Computed values

## HfNb7C2N6 (Pmm2), -3.6% biaxial strain in the (100) plane, other dimensions held
r2SCAN results
density of states within about 0.4 eV of the Fermi level: 0.382 states/eV per atom
energy relative to the unstrained cell: 80.04 meV/atom
mean in-plane stress, positive in tension: -35.44 GPa

## rhombohedral Ni₃S₂ (R32, #155)
r2SCAN+rVV10 results
density of states within about 0.2 eV of the Fermi level: 0.391 states/eV per atom

## tetragonal CaTi₂Pb₂ (P4/nmm, #129)
LDA results
density of states within about 0.2 eV of the Fermi level: 1.702 states/eV per atom

## monoclinic W₂MoSi₄Ge₂ (C2, #5), (001) in-plane biaxial strain of -3.6%
PBE results
longest distance from W to its first shell of neighbours: 2.687 Å
strain normal to the (001) plane: 2.686 %

## monoclinic MgH₄O₂Cl₂ (C2/m, #12), [001], [010] shear strain component = +1.12%
GW (G0W0@PBE) results
calculated band gap: 8.3 eV

## hexagonal Ti₂Co₂GeSi (P6̄, #174), +3% [0001] uniaxial strain, lateral dimensions fixed
r2SCAN results
mean distance to the nearest neighbour: 2.423 Å
shortest distance from Ti to its first shell of neighbours: 2.597 Å
longest distance from Ti to its first shell of neighbours: 3.142 Å

## cubic ZrN, under 5 GPa pressure
PBEsol results
lattice constant a: 4.527 Å
density: 7.536 g/cm³
mean distance to the nearest neighbour: 2.263 Å
shortest distance from Zr to its first shell of neighbours: 2.263 Å
longest distance from Zr to its first shell of neighbours: 2.263 Å
change in volume: -1.775 %
experiment: ZrN (cubic, Fm-3m) at ambient pressure: density = 7.09 g/cm³ (298 K); ZrN (fcc, Fm-3m) at ambient pressure: a = 4.577 Å

## GeSb2S4 (R-3m)
rev-vdW-DF2 results
density: 4.718 g/cm³
mean distance to the nearest neighbour: 2.550 Å
lattice constant a: 3.484 Å
lattice constant c: 44.65 Å
shortest distance from Ge to another atom: 2.446 Å

## orthorhombic Ba₂BiTaO₆ (Amm2, #38)
r2SCAN+rVV10 results
energy of formation: -2.7 eV per atom

## orthorhombic TiO₂ (Pnma, #62), [100], [010] shear strain component = +0.75%
PBEsol results
hole mass (harmonic mean over directions): 3.004 m_e
energy relative to the unstrained cell: 0.079 meV/atom
shear stress: 0.172 GPa
experiment: unstrained TiO2 (anatase, I41/amd): hole mass = 0.8 m_e

## HfTiO4 (P21212)
LAK results
remark: doubtful
mean electron mass: 5.35 electron masses

## cubic Nb₂Si (Fm3̄m, #225)
PBE results
volume: 18 Å³ per atom

## monoclinic ordered RuSi₀.₂₅Ge₀.₇₅ (Pm, #6), under 6 GPa pressure
PBEsol results
calculated band gap: 0.0 eV

## monoclinic LuNbSe₆ (Pm, #6), under 3 GPa pressure
PBEsol results
calculated band gap: 0.0 eV

## rhombohedral RbTe₂Se₆ (R3̄m, #166), under 2 GPa pressure
rev-vdW-DF2 results
volume: 33 Å³ per atom

## rock-salt LaS (Fm3̄m, #225), (001) in-plane biaxial strain of +1%
PET-OMat-S (machine-learned potential) results
energy relative to the unstrained cell: 3.100 meV/atom
mean in-plane stress, positive in tension: 1.906 GPa

## trigonal AgInOS (P3m1, #156)
PBE+D3(BJ) results
remark: doubtful
mean Fermi velocity: 2.897 10⁵ m/s

## monoclinic BaTiO₃ (Pm, #6), (001) in-plane biaxial strain of +0.5%
PBE results
volume: 13 Å³ per atom
experiment: unstrained BaTiO3 (R3m): volume = 12.85 Å³/atom (diffraction)

## FeSe, freestanding sheet, biaxial strain ε_∥ = +1.5%
LDA results
remark: doubtful; without LO-TO splitting
top optical phonon: 349 cm⁻¹

## HfTiRu2O8 (P2/m), +2.4% uniaxial strain along [100]
LAK results
calculated band gap: 0.0 eV

## trigonal Mo₃ReS₅Se₃ (P3m1, #156)
PBE+D3(BJ) results
volume: 18 Å³ per atom

## HfO2 (P3221)
PBEsol results
volume: 24 Å³ per atom
experiment: HfO2 (P21/c): volume = 11.53 Å³/atom (diffraction)

## Pb2SbNbO6 (Amm2)
r2SCAN results
remark: doubtful: it includes the strain energy of another functional's geometry
energy of formation: -1.8 eV per atom

## rhombohedral PbGeCSi (R3m, #160)
r2SCAN results
remark: doubtful: it includes the strain energy of another functional's geometry
energy of formation: 0.3 eV per atom